Simulation summary

crystal & space group & system & experiment & theory & remark & result \\
\hline
lithium indium disulfide (LiInS₂) & P3m1 & - & - & mBJ & doubtful & hole mass (harmonic mean over directions) 1.331 m_e \\
hexagonal lanthanum oxysulphide & - & (0001)-plane biaxial strain: +0.75% & unstrained La2O2S (P-3m1): volume 19.70 Å³/atom (diffraction) & MACE-MPA-0 (machine-learned potential) & - & volume 20 Å³/atom \\
KBaF3 & Pm-3m & - & - & WC & - & calculated smallest direct gap 4.496 eV \\
Ta₂ScLaO₈ & Cm & (001)-plane biaxial strain: -1.5% & - & PBEsol & - & longest distance from Ta to its first shell of neighbours 2.157 Å; strain normal to the (001) plane 1.012 % \\
Si₅GeP₈ & Pm & - & - & r2SCAN & - & density of states within about 0.4 eV of the Fermi level 0.101 states/eV per atom \\
SiGeC₁₄ & Imm2 & - & - & HSE06@PBE & - & calculated band gap 2.5 eV \\
GaAl2P3 & Imm2 & - & - & PBEsol & doubtful & mean electron mass 0.33 m_e \\
AlGaPd₆ & P4/mmm & at 1.5 GPa & - & PBEsol & - & volume 14 Å³/atom \\
Zn₂MgO₃ & Cmc2₁ & strained +1.5% in shear between [010] and [100] & - & LDA & - & hole mass (harmonic mean over directions) 0.881 m_e; energy relative to the unstrained cell 0.330 meV/atom; shear stress 0.617 GPa \\
VHfO₄ & Pc & (010)-plane biaxial strain: -0.75% & - & PBEsol & - & density of states within about 0.4 eV of the Fermi level 0.348 states/eV per atom; spin polarisation near the Fermi level 97.26 %; largest spin moment on one atom 0.747 μB; energy relative to the unstrained cell 1.192 meV/atom; mean in-plane stress, positive in tension -2.481 GPa \\
BiSbSeTe₂ & - & 2D slab, uniaxial strain of +3.2% in the sheet plane, transverse to the shortest primitive vector & - & PBE & - & mean distance to the nearest neighbour 3.043 Å; height between the outermost atoms 7.099 Å; shortest distance from Bi to its first shell of neighbours 3.063 Å; longest distance from Bi to its first shell of neighbours 3.139 Å; transverse strain in the plane -0.627 % \\
Cd₂Ca & P6/mmm & - & - & r2SCAN & - & density 5.664 g/cm³; mean distance to the nearest neighbour 3.043 Å; lattice constant a 4.966 Å; lattice constant c 3.637 Å; mean distance from the Cd site to its 10 nearest neighbours 3.261 Å \\
ZnCa₃F₈ & Cmmm & - & - & HSE06@PBE & - & calculated band gap 7.3 eV \\
GeSi₇ & P4̄m2 & - & - & r2SCAN & - & shear modulus (Hill average) 67.81 GPa; Young's modulus (Hill average) 164.1 GPa; elastic constant C11 192.9 GPa; elastic constant C12 30.56 GPa; elastic constant C13 59.45 GPa \\
SrAs2O6 & P-31m & - & - & PBE & doubtful & hole mass (harmonic mean over directions) 3.440 m_e \\
lead(II) zirconate (PbZrO₃) & Pnma & uniaxially strained by +2% along [010] & unstrained PbZrO3 (Pbam): volume 14.27 Å³/atom (100 K, diffraction) & PET-OMat-S+D3(BJ) (machine-learned potential) & - & volume 14 Å³/atom \\
lead monoselenide (PbSe) & - & 2D slab & - & LDA & - & electron affinity 3.5 eV \\
alpha-CrSr₂O₄ & - & at 6 GPa & - & r²SCAN+rVV10 & - & net moment 0.3 μB/atom \\
Hf4NbN5 & I4/mmm & - & - & r2SCAN & - & density 12.83 g/cm³; mean distance to the nearest neighbour 2.219 Å; lattice constant a 3.171 Å; lattice constant c 22.58 Å; mean distance from the Nb site to its 6 nearest neighbours 2.260 Å \\
NbTi₂HfO₈ & Cmmm & - & - & PBE & doubtful & density of states within about 0.4 eV of the Fermi level 0.367 states/eV per atom; spin polarisation near the Fermi level 10.69 % \\
Bi₄CuAu₃ & P2/m & - & - & PET-MAD-S 1.6 (machine-learned potential) & - & lowest optical phonon at the zone centre (negative if imaginary) 28.65 cm⁻¹ \\
Cs₆OI₄ & R3̄c & - & - & MACE-MPA-0 (machine-learned potential) & - & bulk modulus 9 GPa \\
SnGeSeTe & Amm2 & - & - & SevenNet-l3i5 (machine-learned potential) & without LO-TO splitting & top optical phonon 157 cm-1 \\
MnLiSeTe & Cm & uniaxial strain ∥ [100]: +3%, transverse dimensions constant & - & PBE & - & calculated band gap 0.0 eV \\